tetragonal AuSbS2 (P4mm) (under uniaxial strain of +2.4% in the [110] direction) was studied in r2SCAN+D3(BJ), where its density of electronic states g(E) within roughly 0.2 eV on either side of the Fermi level equals 0.220 states/eV per atom and its ⟨vF⟩ equals 10.91 10⁵ m/s.

hexagonal MnFeSb (P-62m) (cell parameters taken from MnFeAs) was studied in PBEsol, where its density of electronic states g(E) within roughly 0.2 eV on either side of the Fermi level equals 0.654 states/eV per atom, its electron spin polarization in an energy window around EF equals -58.98 % and its maximum local spin moment equals 2.734 μB.

Within revPBE, hexagonal Zr2V (P-6m2) (cell parameters taken from Ti2V) is found to have a density of electronic states g(E) within roughly 0.2 eV on either side of the Fermi level of 1.085 states/eV per atom and a ⟨vF⟩ of 3.101 10⁵ m/s.

Cu2GeTe3 (Imm2) (-1% biaxial strain in the (100) plane) was studied in PBE, where its density of electronic states g(E) within roughly 0.2 eV on either side of the Fermi level equals 0.187 states/eV per atom.

rhombohedral Li2MgSnGe2 (R3m) ((0001) plane strained biaxially by -0.8%) was studied in optB88-vdW, where its density of electronic states g(E) within roughly 0.2 eV on either side of the Fermi level equals 0.148 states/eV per atom.

Within PBEsol, cubic Mn3Ga (Fm-3m) ((001) plane strained biaxially by +1%) (remark: not the ground state) is found to have a density of electronic states g(E) within roughly 0.2 eV on either side of the Fermi level of 1.346 states/eV per atom, a ⟨vF⟩ of 1.404 10⁵ m/s, an electron spin polarization in an energy window around EF of 10.34 % and a maximum local spin moment of 1.303 μB. Measurements on unstrained Mn3Ga (I4/mmm) find an ordered moment of 3 μB (powder, for Mn, neutron diffraction).

cubic BiRuO3 (Pm-3m) was studied in r2SCAN, where its density of electronic states g(E) within roughly 0.2 eV on either side of the Fermi level equals 0.570 states/eV per atom, its electron spin polarization in an energy window around EF equals -74.75 % and its maximum local spin moment equals 0.886 μB.

monoclinic Al4Se3Te3 (P2/m) ((001) plane strained biaxially by -1%) was studied in PBE+D3(BJ), where its density of electronic states g(E) within roughly 0.2 eV on either side of the Fermi level equals 0.180 states/eV per atom, its ΔE vs. the undeformed cell equals 2.125 meV/atom and its average in-plane normal stress (+ tensile, − compressive) equals -1.347 GPa.

WTiO4 (I-4m2) (+2% biaxial strain in the (001) plane, other dimensions held) was studied in SCAN, where its density of electronic states g(E) within roughly 0.2 eV on either side of the Fermi level equals 0.408 states/eV per atom.

rhombohedral In2PSb (R3m) (under uniaxial strain of -1.5% in the [0001] direction) was studied in PBEsol, where its density of electronic states g(E) within roughly 0.2 eV on either side of the Fermi level equals 0.046 states/eV per atom, its ΔE vs. the undeformed cell equals 2.022 meV/atom and its tension-positive uniaxial stress equals -1.287 GPa.

Within PBE, cubic Hf4CN3 (Pm-3m) is found to have a density of electronic states g(E) within roughly 0.2 eV on either side of the Fermi level of 0.262 states/eV per atom, a GH of 174.4 GPa, a Young's modulus (Voigt–Reuss–Hill average) of 429.0 GPa, a second-order elastic constant C11 of 570.5 GPa, a second-order elastic constant C12 of 112.2 GPa and a second-order elastic constant C44 of 145.1 GPa.

tetragonal BaFe2P2 (I4/mmm) was studied in PBE, where its density of electronic states g(E) within roughly 0.2 eV on either side of the Fermi level equals 0.537 states/eV per atom.

tetragonal Ti2W2IrCu3 (I4mm) was studied in PBEsol, where its density of electronic states g(E) within roughly 0.2 eV on either side of the Fermi level equals 0.748 states/eV per atom.

tetragonal Pd3Ni3Cd2N2 (P4mm) was studied in PBE, where its density of electronic states g(E) within roughly 0.2 eV on either side of the Fermi level equals 0.616 states/eV per atom.

orthorhombic TaNb4N5 (Amm2) ((001) plane strained biaxially by +0.75%) was studied in r2SCAN, where its density of electronic states g(E) within roughly 0.2 eV on either side of the Fermi level equals 0.065 states/eV per atom, its ΔE vs. the undeformed cell equals 2.839 meV/atom and its average in-plane normal stress (+ tensile, − compressive) equals 5.560 GPa.

Within r2SCAN, tetragonal TaTiCN (P4/mmm) (+1.8% shear, axes [001] and [100]) is found to have a density of electronic states g(E) within roughly 0.2 eV on either side of the Fermi level of 0.334 states/eV per atom, a ⟨vF⟩ of 8.316 10⁵ m/s, a ΔE vs. the undeformed cell of 1.785 meV/atom and a σ_shear of 3.114 GPa.

Within rSCAN, hexagonal Au4Ge3Si3 (P-6m2) is found to have a density of electronic states g(E) within roughly 0.2 eV on either side of the Fermi level of 0.397 states/eV per atom.

hexagonal Co2Cu3Al3 (P-6m2) was studied in PBE, where its density of electronic states g(E) within roughly 0.2 eV on either side of the Fermi level equals 0.667 states/eV per atom, its electron spin polarization in an energy window around EF equals -3.85 % and its maximum local spin moment equals 0.158 μB.

Within rSCAN, monoclinic HfZr3C2N2 (Cm) is found to have a density of electronic states g(E) within roughly 0.2 eV on either side of the Fermi level of 0.230 states/eV per atom.

α-titanium (P6_3/mmc) was studied in PBEsol, where its density of electronic states g(E) within roughly 0.2 eV on either side of the Fermi level equals 1.070 states/eV per atom.

Within r2SCAN, α-elemental tin is found to have a density of electronic states g(E) within roughly 0.2 eV on either side of the Fermi level of 0.029 states/eV per atom, a GH of 25.31 GPa, a Young's modulus (Voigt–Reuss–Hill average) of 63.61 GPa, a second-order elastic constant C11 of 67.45 GPa, a second-order elastic constant C12 of 31.58 GPa and a second-order elastic constant C44 of 31.88 GPa. Measurements on it find a C11 of 69 GPa (inelastic neutron scattering), a C12 of 29 GPa (diamond) and a C44 of 36.2 GPa (gray tin, 300 K). Measurements on Sn (tetragonal, I41/amd) find a shear modulus of 18.4 GPa and a Young's modulus of 54.3 GPa (polycrystal).

Sr2Cu2SiGe (Pmm2) (-1% biaxial strain in the (001) plane) was studied in PBE, where its density of electronic states g(E) within roughly 0.2 eV on either side of the Fermi level equals 0.591 states/eV per atom.

Within r2SCAN, rhombohedral HfWCSi (R3m) ((0001) plane strained biaxially by +0.8%) is found to have a density of electronic states g(E) within roughly 0.2 eV on either side of the Fermi level of 0.207 states/eV per atom, a ⟨vF⟩ of 3.569 10⁵ m/s, a ΔE vs. the undeformed cell of 1.326 meV/atom and an average in-plane normal stress (+ tensile, − compressive) of 2.187 GPa.

tetragonal NbNi3 (I4/mmm) (at a pressure of 6 GPa) was studied in PW91, where its density of electronic states g(E) within roughly 0.2 eV on either side of the Fermi level equals 0.405 states/eV per atom and its ⟨vF⟩ equals 4.140 10⁵ m/s.

Within rev-vdW-DF2, monoclinic HfWTe4 (P2/m) is found to have a density of electronic states g(E) within roughly 0.2 eV on either side of the Fermi level of 0.622 states/eV per atom.

Within TPSS, cubic Pb2ZrNbO6 (Fm-3m) is found to have a density of electronic states g(E) within roughly 0.2 eV on either side of the Fermi level of 0.369 states/eV per atom.

tetragonal CoFeN2 (P-4m2) was studied in PBE, where its density of electronic states g(E) within roughly 0.2 eV on either side of the Fermi level equals 0.626 states/eV per atom and its ⟨vF⟩ equals 3.325 10⁵ m/s.

Within LAK, FeB-type hafnium monosilicide (under uniaxial strain of -1% in the [100] direction) is found to have a density of electronic states g(E) within roughly 0.2 eV on either side of the Fermi level of 0.196 states/eV per atom.

Within revPBE, PtNiSi (F-43m) (at 20 GPa) is found to have a density of electronic states g(E) within roughly 0.2 eV on either side of the Fermi level of 0.566 states/eV per atom and a ⟨vF⟩ of 7.078 10⁵ m/s.

Within PBE, ScAl (Fd-3m) is found to have a density of electronic states g(E) within roughly 0.2 eV on either side of the Fermi level of 1.245 states/eV per atom and a ⟨vF⟩ of 2.908 10⁵ m/s.

A free-standing 2D crystal of SnSeTe (in-plane strain: +2.4%, biaxial) was studied in PBEsol, where its density of electronic states g(E) within roughly 0.2 eV on either side of the Fermi level equals 0.328 states/eV per atom and its average in-plane stress σ2D (+ tensile, − compressive) equals 1.437 N/m.

Within PBEsol, monoclinic Cd3Ag5 (Pm) is found to have a density of electronic states g(E) within roughly 0.2 eV on either side of the Fermi level of 0.287 states/eV per atom.